| formula | space group | functional | mean atomic volume [Å^3/atom] | lab value |
|---|---|---|---|---|
| DyAg2In | Fm-3m | r²SCAN | 21 | volume = 20.62 Å³/atom (diffraction) |
| Ag₂Al₂S₂TeSe | P1, no. 1 | PET-OMat-S (machine-learned potential) | 25 | - |